Within PET-OMAD-S (machine-learned potential), In8P3As4Sb (Pm) is found to have a wavenumber of the lowest-lying optical phonon at the Brillouin zone centre (negative if imaginary) of 31.13 cm^-1.

Within rVV10, Hf2SnSSe5 (Cm) (+3% uniaxial strain along [010], other dimensions held) is found to have a wavenumber of the lowest-lying optical phonon at the Brillouin zone centre (negative if imaginary) of 37.63 cm^-1.

gray Se was studied in PET-MAD-S 1.6+D3(BJ) (machine-learned potential), where its volume per atom equals 27.5 Å^3/atom. In experiments on it, the volume is 27.26 Å³/atom (diffraction).

AlTa₇ (Cmmm) was studied in PET-OMat-S (machine-learned potential), where its B0 equals 175 GPa.

Pt₂SSe₅Zr (P3m1) ([0001] axis strained uniaxially by +2.25%) was studied in HISS+SOC, where its calculated Eg (direct) equals 1.342 eV.

NaO₄PPt (I4/mcm) was studied in WC, where its volume per atom equals 14.3 Å^3/atom.

Within PBEsol, FeIrRh₃ (Cm) (remark: not the ground state) is found to have a ΔH_mix relative to FeIr₄ (I4/m) and FeRh₄ (I4/m) of -10.99 meV per atom, a Poisson's ratio (Voigt–Reuss–Hill average) of 0.262, a longitudinal acoustic velocity (polycrystalline average) of 5.861 km s⁻¹, a transverse sound velocity vt of the polycrystalline aggregate of 3.328 km s⁻¹ and a θD from the mean sound velocity of 465.7 K.

Within M05, orthorhombic MgN₂Si (Pna2₁) (ε = +2.4% along [100], all other strain components zero) is found to have a calculated band gap Eg of 6.72 eV. When unstrained MgN2Si (wurtzite-type superstructure, orthorhombic, Pna21) is measured, the band gap is 5.6 eV (powder, X-ray absorption and emission spectroscopy).

BaCrF₆ (R3̄m) (+1% biaxial strain parallel to (0001), zero out-of-plane strain) was studied in r²SCAN, where its highest spin moment of any atom equals 1.784 μ_B, its elastic strain energy equals 1.301 meV per atom and its mean in-plane stress σ∥ (positive = tensile) equals 1.356 GPa.

BeCdS₄Zn₂ (P3m1) was studied in HSE06, where its wavenumber of the lowest-lying optical phonon at the Brillouin zone centre (negative if imaginary) equals 45.54 cm^-1.

AlInPd₂ (Fm3̄m) was studied in LDA, where its heat of formation equals -0.67 eV per atom.

Sc₂Sn (P6₃/mmc) was studied in HSE12+SOC, where its volume per atom equals 22.4 Å^3/atom.